Computed values

r²SCAN run on ZnNiPtTi in I4̄m2, -2.25% uniaxial strain along [100], other dimensions held (remark: without LO-TO splitting) finished: top optical phonon = 292 cm⁻¹
PET-OMAD-S (machine-learned potential) run on InGa₃AsBi₃ in R3m, on the lattice of InGa3AsSb3 (remark: without LO-TO splitting) finished: top optical phonon = 253 cm⁻¹
EAM (force field) run on CuAu2 in C2/m, on the lattice of PdAu2 (remark: without LO-TO splitting) finished: top optical phonon = 142 cm⁻¹
GGA-PBEsol run on CuRhAg₂ in P4mm (remark: without LO-TO splitting) finished: top optical phonon = 229 cm⁻¹
GGA-PBEsol run on delafossite copper aluminum oxide in R3̄m, -3% biaxial strain in the (11-20) plane (remark: without LO-TO splitting) finished: top optical phonon = 822 cm⁻¹ [measured: unstrained CuAlO2 (delafossite 3R, R-3m): highest zone-centre phonon = 773 cm⁻¹ (powder, 300 K, Raman spectroscopy)]
PET-OMat-S (machine-learned potential) run on GePb9 in R3m (remark: without LO-TO splitting) finished: top optical phonon = 151 cm⁻¹
r²SCAN run on ordered Sr₂Zn₀.₅Cd₀.₅Bi₂ in Cm, +1.2% biaxial strain in the (001) plane (remark: without LO-TO splitting) finished: top optical phonon = 149 cm⁻¹
GGA-PBEsol run on B19 PtTi, -2% biaxial strain in the (001) plane (remark: without LO-TO splitting) finished: top optical phonon = 281 cm⁻¹
PET-OMat-S (machine-learned potential) run on ε-triiron nitride (remark: without LO-TO splitting) finished: top optical phonon = 513 cm⁻¹
PET-MAD-S 1.6 (machine-learned potential) run on Cs2Ba2BiSb in P-4m2 (remark: without LO-TO splitting) finished: top optical phonon = 111 cm⁻¹
HSE12 run on PbRhIrTi in I4̄m2 (remark: without LO-TO splitting) finished: top optical phonon = 246 cm⁻¹
r²SCAN run on zinc-blende ZnSe in F4̄3m, +1.5% uniaxial strain along [001] (remark: without LO-TO splitting) finished: top optical phonon = 204 cm⁻¹ [measured: unstrained ZnSe (zinc blende, F-43m): highest zone-centre phonon = 205 cm⁻¹ (powder, 300 K, Raman scattering)]